Simulation summary

r2SCAN+U run on Ni2CrF6 [P4_2/mnm, no. 136] finished: ΔE_f = -2.4 eV/atom
r2SCAN+U run on NaCrTiO4 [P21/m] finished: ρ = 3.68 g/cm³, E_compound − E_competing phases = 18 meV per atom
r2SCAN+rVV10 run on CaCu3(OH)6Cl2 [C2, no. 5] (remark: the magnetic order is undecided) finished: maximum on-site magnetic moment = 0.66 Bohr magnetons, saturation magnetic polarisation J_s = 0.00 T, energy of the lowest non-ferromagnetic order relative to the ferromagnetic state = -34 meV per magnetic atom
HSE06 run on Li2ZrBr4Cl2 [C2/c, no. 15] finished: calculated E_g (direct) = 4.02 eV
r2SCAN run on CaGaSn [P6_3/mmc, no. 194] finished: bulk modulus B = 47 GPa
r2SCAN+rVV10 run on ReCl5 [I4/m, no. 87] finished: volume per atom = 24 Å³ per atom
r2SCAN run on SrMoF6 [I4/m, no. 87] finished: volume per atom = 21 Å³ per atom
PBE run on CsLi4Cl5 [Cmmm] finished: volume per atom = 23 Å³ per atom
r2SCAN run on Ce3PuO8 [Cmmm, no. 65] finished: ΔE_f = -3.7 eV/atom
PBE run on Na2PtO3 [C2/m, no. 12] finished: ρ = 6.85 g/cm³, E_compound − E_competing phases = 5 meV per atom, cohesive energy per atom = 4.00 eV/atom
HSE06 run on PdCl2 [Imma] finished: calculated VBM–CBM gap = 1.1 eV
HSE06 run on Rb2AgGaI6 [P21/c] finished: calculated E_g (direct) = 1.01 eV
r2SCAN run on FeSbO4 [P2/c] finished: ρ = 5.41 g/cm³, E_compound − E_competing phases = 62 meV per atom, cohesive energy per atom = 4.64 eV/atom [measured: FeSbO4 (rutile, P42/mnm): density = 6 g/cm³ (powder)]
GW (G0W0@r2SCAN) run on LiAlS2 [Pna21], start: r²SCAN finished: calculated VBM–CBM gap = 6.3 eV
r2SCAN+rVV10 run on RbAuBr3Cl [C2, no. 5] finished: ρ = 4.95 g/cm³, cohesive energy per atom = 2.68 eV/atom [measured: RbAuBr3Cl (phase not stated): density = 4.7 g/cm³ (pycnometry)]
r2SCAN run on CuMn(BO3)2 [P-1, no. 2] finished: ρ = 4.52 g/cm³, E_compound − E_competing phases = 68 meV per atom, cohesive energy per atom = 5.65 eV/atom
r2SCAN run on CeCo4P2 [Cmmm, no. 65] finished: ρ = 7.56 g/cm³, cohesive energy per atom = 4.86 eV/atom, density of states at the Fermi energy = 0.902 per eV per atom
PBE run on defect chalcopyrite HgGa2S4 [I-4] finished: volume per atom = 24 Å³ per atom [measured: volume = 22.21 Å³/atom (diffraction)]
r2SCAN+U run on CuCr2O7 [P2_1, no. 4] finished: ΔE_f = -1.4 eV/atom
r2SCAN+rVV10 run on LaSI [R-3m, no. 166] finished: ρ = 4.69 g/cm³, E_compound − E_competing phases = -16 meV per atom, cohesive energy per atom = 5.13 eV/atom [measured: LaSI (orthorhombic, Pbca): density = 5.18 g/cm³ (X-ray density)]
r2SCAN run on Co5(PO4)3 [P1, no. 1] finished: capacity for lithium uptake on discharge to 1.5 V = 416 mAh/g, volumetric change when discharged against lithium to a 1.5 V cut-off = 3 %
r2SCAN run on Na2FeOS [P4/mmm, no. 123] finished: total magnetic moment per atom = 0.0 μB/atom
r2SCAN run on V5N4 [I4/m] finished: ΔE_f = -1.2 eV/atom
r2SCAN run on ScMg2Al [Fm-3m, no. 225] finished: calculated VBM–CBM gap = 0.0 eV
r2SCAN+U run on FeMoO3 [P-1, no. 2] finished: volume per atom = 11 Å³ per atom
r2SCAN+rVV10 run on Cs2NaAs7 [P2_1, no. 4] finished: calculated VBM–CBM gap = 1.8 eV
HSE06 run on CsTl2TaS4 [I-42m, no. 121] finished: calculated VBM–CBM gap = 3.5 eV
r2SCAN+rVV10 run on MnZn2P2 [Fdd2, no. 43] finished: maximum altermagnetic splitting ΔE_max = 0.37 eV, average altermagnetic spin splitting = 0.059 eV, energy of the lowest non-altermagnetic order relative to the lowest altermagnetic order = 78.6 meV per magnetic atom
r2SCAN run on Zr4AlAs [P4/mcc] finished: ΔE_f = -0.7 eV/atom
r2SCAN+rVV10 run on Tl4I3Br [Im-3m, no. 229] finished: ΔE_f = -0.8 eV/atom
HSE06 run on WO3 [P-62m, no. 189] finished: calculated E_g (direct) = 3.93 eV [measured: WO3 (P21/c): smallest direct gap = 3.5 eV (direct optical gap, photoelectrochemical)]
r2SCAN run on Y2MgF8 [C2/m, no. 12] finished: total magnetic moment per atom = 0.0 μB/atom